DFT results

Q: What does r2SCAN give for lithium zinc thiophosphate (I4$_1$, no. 80)?
A: The D$_{calc}$ is 2.56 g cm⁻³, the energy above the convex hull of competing phases is 61 meV atom⁻¹ and the cohesive energy is 3.34 eV/atom.

Q: What does r2SCAN give for LiNi$_2$H$_3$ (C2/m, no. 12)?
A: The ΔE$_f$ is -0.17 eV/atom.

Q: What does r2SCAN+rVV10 give for CoMn2O4 (Imma)?
A: The V/N is 10.5 Å³/atom.

Q: What does r2SCAN give for tribarium tungstate (Fm$\bar{3}$m, no. 225)?
A: The V/N is 17.4 Å³/atom.

Task: estimate the r2SCAN+U result for Li$_5$Fe$_3$O$_8$ (F222, no. 22).
Answer: total magnetic moment per atom 0.00 μB/atom

Q: What does HSE06 give for beta-manganese pyrovanadate (C2/m, no. 12)?
A: The calculated VBM–CBM gap is 2.86 eV.
In experiments on Mn2V2O7 (C2/m), the band gap is 1.75 eV (beta, monoclinic thortveitite-like, powder, UV-vis diffuse reflectance).

Q: What does r2SCAN+U give for MnCrO4 (P-1)?
A: The V/N is 9.4 Å³/atom.
When MnCrO4 (Cmcm) is measured, the volume is 12.84 Å³/atom (298 K, diffraction).

Task: estimate the PBE result for trilithium hexafluoroaluminate (R3, no. 146).
Answer: ΔE$_f$ -3.20 eV/atom
Experimentally, Li3AlF6 (C2/c) has a formation enthalpy of -3384 kJ/mol (298 K, NIST-JANAF thermochemical tables).